| formula | symmetry | case | theory | remark | result | experiment |
|---|---|---|---|---|---|---|
| rock-salt calcia | - | - | DFT-PBE | - | K_0 106 GPa | bulk modulus 114.7 GPa (lime, single crystal, 298 K, adiabatic) |
| CaCd2P2 | P-3m1 | - | DFT (LDA) | - | volume per atom 21 A^3/atom | volume 22.28 Å³/atom (diffraction) |
| rhodium dioxide | P42/mnm | - | DFT-r2SCAN | - | volume per atom 10 A^3/atom | - |
| ZrMoC | I41md | - | DFT-r2SCAN | - | c-axis resistivity scaling figure of merit (ρ_0λ) 24.52 10⁻¹⁶ Ω m² | - |
| NiCuAl | P3m1 | - | DFT-r2SCAN | - | ρ_0λ averaged over transport directions 8.599 10⁻¹⁶ Ω m²; basal-plane ρλ 8.877 10⁻¹⁶ Ω m²; c-axis resistivity scaling figure of merit (ρ_0λ) 8.092 10⁻¹⁶ Ω m²; ν (Hill average) 0.326; aggregate compressional wave velocity V_P 5.832 km/s; speed of sound (shear waves, polycrystal) 2.962 km/s | - |
| MgMoN2 | P63/mmc | at 12 GPa | PET-OMat-S (machine-learned potential) | - | direction-averaged lattice contribution to the thermal conductivity at 300 K 72.12 W m⁻¹ K⁻¹; lattice thermal conductivity perpendicular to the c axis at 300 K 89.53 W m⁻¹ K⁻¹; lattice contribution to the c-axis thermal conductivity at 300 K 37.31 W m⁻¹ K⁻¹; direction-averaged lattice contribution to the thermal conductivity at 300 K with every element isotopically pure 92.96 W m⁻¹ K⁻¹ | - |
| AuCuAl2 | P2/m | - | DFT-PBE | - | K_0 106 GPa | - |
| cubic BAs | F-43m | -2.4% biaxial strain in the (111) plane | DFT-PBEsol | - | theoretical lowest direct band-gap energy E_dir 2.814 eV | unstrained BAs (zinc blende, F-43m): smallest direct gap 4.12 eV (300 K, spectroscopic ellipsometry) |
| bcc sodium | - | under +1.12% shear between [110] and [001] | DFT-PBEsol | - | ρ(300 K) 4 μΩ-cm | unstrained Na (Im-3m): resistivity 4.69 μΩ cm (298 K, conductivity) |
| TiRhIrAl | P4mm | - | DFT-r2SCAN | - | basal-plane ρλ 7.792 10⁻¹⁶ Ω m²; c-axis resistivity scaling figure of merit (ρ_0λ) 37.87 10⁻¹⁶ Ω m² | - |
| Al2BP3 | P3m1 | - | BLYP | - | volume per atom 19 A^3/atom | - |
| Ag2CuAl | I-4m2 | - | DFT-r2SCAN | without LO-TO splitting | highest phonon wavenumber at q = 0 (without LO–TO splitting) 229 cm^-1 | - |
| hcp scandium | P63/mmc | at 4 GPa | DFT (LDA) | - | theoretical band gap 0.0 eV | Sc (P63/mmc) at ambient pressure: band gap 0 eV (a metal, no gap) |
| BeHgS2 | R3m | - | LAK | - | lowest optical phonon frequency at Γ (imaginary shown as negative) 52.90 cm^-1 | - |
| NiAs-type SnCu | - | -1.2% (0001) biaxial strain | DFT-PBEsol | - | ρ(300 K) 5 μΩ-cm | - |
| InAl2P2As | I-4m2 | - | DFT-PBEsol | - | hole effective mass (harmonic mean over directions) 0.240 m_e; G_VRH 38.76 GPa; Hill-averaged Young's modulus 99.21 GPa; C11 135.5 GPa; C12 33.16 GPa | - |